Task: estimate the rVV10 result for PtTe5(100) surface in P2/m (10.2-Å-thick slab).
Answer: workfunction 4.84 eV

Task: estimate the r²SCAN+SOC result for a neutral Al-on-Ta antisite in Ta2Ru5Al3 in P-1 (30-atom cell, from the pure elements) (remark: doubtful: it includes the strain energy of another functional's geometry).
Answer: defect formation energy 0.14 eV

Q: What does PET-OMAD-S (machine-learned potential) give for Zn3HgGe2Te8 in C2?
A: The formation enthalpy is -0.18 eV atom⁻¹.

Task: estimate the HSE06 result for Y substituting for Ba in BaCu2O2 in I41/amd (1 in 6).
Answer: computed largest Eg near the Fermi energy 2.095 eV and computed energy separation between the highest filled and lowest empty states 0.000 eV

Task: estimate the optB88-vdW result for a two-dimensional structure of InGaSTe in R3m (number of layers: 3).
Answer: electron effective mass 0.18 mₑ

Task: estimate the N12 result for substitutional Mo on the Cu site in chalcopyrite copper gallium telluride in I-42d (1 out of 16) (remark: doubtful: it includes the strain energy of another functional's geometry).
Answer: substitution energy E_sub 3.20 eV

Q: What does HSE06 give for Ag4Hg2Sn2SeS3Te4 in Cm?
A: The computed band gap Eg is 0.28 eV.

Q: What does GAM give for a neutral Ar interstitial in HgCrF6 in R-3 (32-atom cell)?
A: The total magnetic moment per cell is 8 Bohr magnetons and the largest atomic spin magnetic moment is 2.129 Bohr magnetons.

Q: What does HSE06+D3 give for AsPSe3 in C2/m?
A: The average volume per atom is 23.4 A^3/atom.

Task: estimate the PBEsol result for CdZnSe2 in Pmn21.
Answer: computed largest Eg near the Fermi energy 0.723 eV and computed energy separation between the highest filled and lowest empty states 0.723 eV
Experiment gives CdZnSe2 (alloy, F-43m) a band gap of 2.1 eV (experimental value quoted from Adachi's 2009 compilation).

Q: What does r2SCAN give for substitutional W on the Sc site (15-fold site) in Sc2CuGe2 in C2/m (1 out of 12)?
A: The lattice constant a is 9.917 Å, the unit-cell edge length b is 4.037 Å, the cell parameter along the c axis is 9.601 Å, the avg. dopant–NN distance (15 neighbors) is 3.120 Å and the per-atom volume change ΔV/V0 is -2.300 %.

Q: What does PET-OMat-S (machine-learned potential) give for Ba2In(010) surface in Pnma (8.8-Å-thick slab)?
A: The surface energy σ is 0.35 J/m^2.

Task: estimate the PBEsol result for TiRuCoGe in F-43m.
Answer: electronic DOS in a window of about ±0.4 eV centered on the Fermi energy 0.617 states/eV per atom, spin polarization P close to the Fermi level 46.29 % and largest atomic spin magnetic moment 0.823 Bohr magnetons

Task: estimate the PBEsol result for BaPt3As in Cmcm.
Answer: lowest optical-branch frequency at the BZ center (negative for an imaginary mode) 55.32 cm^-1

Q: What does HSE06 give for the (110) surface of ε-Ti2N in P42/mnm (3.5 Å film)?
A: The workfunction is 3.72 eV.

Q: What does HSE06 give for Na3AuO2 in P42/mnm?
A: The computed minimum direct band gap is 3.069 eV.

Task: estimate the LDA+SOC result for MgSc2Mn(110) surface in P4/mmm (4.5-Å-thick slab).
Answer: magnetic moment 0.50 μB per atom

Task: estimate the PBEsol result for substitutional Ti on the Ta site (site 3 of 3) in HfTa3C3 in R3m (1 out of 12).
Answer: electronic DOS in a window of about ±0.4 eV centered on the Fermi energy 0.432 states/eV per atom

Q: What does PBEsol give for Ba4Mg3Ag(110) surface in P4/mmm (11.9-Å-thick slab)?
A: The computed band gap Eg is 0.00 eV.

Q: What does PBEsol give for a neutral Al-on-Cu antisite in IrCu2Al3 in P4/mmm (24-atom cell)?
A: The electronic DOS in a window of about ±0.4 eV centered on the Fermi energy is 0.302 states/eV per atom.

Q: What does r2SCAN give for a (100) film of Pd4AgSn (about 8 Å thick (on the ordered crystal's own axes), with Au for the outermost Pd) (remark: doubtful)?
A: The electronic DOS in a window of about ±0.2 eV centered on the Fermi energy is 0.326 states/eV per atom.

Q: What does PBEsol give for Pt3Ag2(10-11) surface in R-3m (7.2-Å-thick slab)?
A: The workfunction is 5.18 eV.

Q: What does PBEsol give for Ca2Pt2Cd(010) surface in Immm (8.7-Å-thick slab)?
A: The surface energy σ is 1.17 J/m^2.

Task: estimate the PBEsol result for Mg2Cd3Se3Te2 in R3m (remark: without LO-TO splitting).
Answer: top zone-centre optical mode 309 cm^-1